Computed values

compound  space group  method  remark  result  measured
ZnSe  -  the RPA on the volume (on PBEsol's orbitals)  -  RPA equilibrium volume 22.78 Å3/atom  volume = 22.55 Å³/atom (diffraction)
L21 Pd₂TiIn  -  GGA-PBE  -  ΔEf -0.57 eV atom⁻¹  -
KCuZrS₃  No. 63  GGA-PBE  -  ΔEf -1.29 eV atom⁻¹  -
NaIn₅Se₅S₃  No. 160  r2SCAN+rVV10  -  bulk elastic modulus 62 GPa  -
hollandite KIr₄O₈  No. 12  r²SCAN  the magnetic order is undecided  net spin moment 0.00 μB per atom  -
(SO2)(Cl2)2  Fdd2  r2SCAN+D4  -  mean atomic volume 25.0 Å3/atom  -
Cs₂OsO₄Cl₂  No. 81  r2SCAN+rVV10  -  crystal density 3.82 g/cm^3; E_hull (compound itself excluded from the hull) 63 meV atom⁻¹; atomisation energy per atom 4.23 eV atom⁻¹  -
Lu₃NiPd₂In₃  No. 189  r²SCAN  -  mean atomic volume 20.1 Å3/atom  -